- Al3NP2 (No. 156): SevenNet-0 (machine-learned potential) wavenumber of the lowest-lying optical phonon at the Brillouin zone centre (negative if imaginary) 96.70 1/cm
- zinc-blende CdTe (F-43m), +0.8% uniaxial strain along [110]: PBE+D4 volume per atom 35 Å^3/atom; vs experiment: unstrained CdTe (F-43m): volume 34.01 Å³/atom (diffraction)
- Al2ZnS4 (No. 227): LDA volume per atom 17 Å^3/atom; vs experiment: volume 17.88 Å³/atom (diffraction)
- zinc-blende AlSb: PBE volume per atom 30 Å^3/atom; vs experiment: volume 28.86 Å³/atom (diffraction)
- rock-salt YSe (Fm-3m): r2SCAN room-temperature resistivity 44 micro-ohm cm
- B2 AuMg (No. 221): PBE volume per atom 18 Å^3/atom; vs experiment: volume 17.48 Å³/atom (diffraction)
- LaRu2Si2 (I4/mmm): r2SCAN volume per atom 18 Å^3/atom
- Na3OCl (Pm-3m), +1.5% biaxial strain in the (001) plane: HSE06@PBE calculated energy gap 3.6 eV
- L10 CuNi: PBE formation enthalpy 0.0 eV atom⁻¹
- B2 AlCo (No. 221): PBE average DOS within approximately ±0.2 eV of the Fermi level 0.433 states/eV per atom, mean carrier speed at the Fermi energy 2.956 10⁵ m/s, direction-averaged Drude plasma frequency 3.961 eV, Drude plasma frequency for light polarized in the basal plane 3.953 eV, intraband plasma energy for polarisation parallel to the c axis 3.977 eV, ⟨ρλ⟩ (orientational average) 17.16 10⁻¹⁶ Ω m²
- L21 AlNi2Zr, lattice parameters set to ZrNi2Ga values: SCAN average DOS within approximately ±0.2 eV of the Fermi level 0.741 states/eV per atom, mean carrier speed at the Fermi energy 3.664 10⁵ m/s, maximum atom-resolved spin moment 0.000 μ_B
- rutile-type ZnF2: PBEsol bulk modulus 113 GPa; vs experiment: bulk modulus 110.54 GPa (rutile, 298 K, adiabatic, Hill average of single-crystal constants, ultrasonic pulse)
- rock-salt NaBr: PBE electron band mass 0.32 mₑ
- TiAgAl2 (P-6m2): PET-MAD-S 1.6 (machine-learned potential) formation enthalpy -0.2 eV atom⁻¹
- rock-salt PbSe (Fm-3m), -2.4% biaxial strain in the (001) plane, other dimensions held: PBEsol+SOC strain energy per atom 17.08 meV/atom, mean in-plane stress σ_∥ (positive = tensile) -4.302 GPa
- TiSiC2 (No. 160), biaxially strained by +2% in the (0001) plane: PBEsol volume per atom 12 Å^3/atom
- rhombohedral Sb (No. 166): PBEsol+SOC (remark: doubtful) average DOS within approximately ±0.2 eV of the Fermi level 0.079 states/eV per atom
- K2Te (No. 225), +2% [001] uniaxial strain: PBE electron band mass 0.30 mₑ
- BN (P-6m2): PBE0@PBE calculated lowest direct band-gap energy E_dir 6.527 eV; vs experiment: BN (hexagonal (layered), P63/mmc): smallest direct gap 6.42 eV (film, 300 K, photocurrent excitation spectroscopy)
- zinc-blende ZnS (No. 216): PET-MAD-S 1.6 (machine-learned potential) volume per atom 20 Å^3/atom; vs experiment: volume 19.09 Å³/atom (diffraction)
- BaCu2Se2 (I4/mmm): PBEsol bulk modulus 65 GPa
- fcc Ag, +4.5% shear, axes [001] and [110]: r2SCAN (remark: doubtful) strain energy per atom 2.308 meV/atom
- aurostibite (AuSb2), at p = 8 GPa: PET-OMAD-S (machine-learned potential) modulus of rigidity (Hill average) 28.16 GPa, Hill-averaged Young's modulus 78.46 GPa, elastic constant C11 168.2 GPa, elastic constant C12 99.69 GPa, elastic constant C44 24.68 GPa, Hill-averaged Poisson ratio 0.393
- Ba3PbF8 (Pm-3m): PBEsol bulk modulus 66 GPa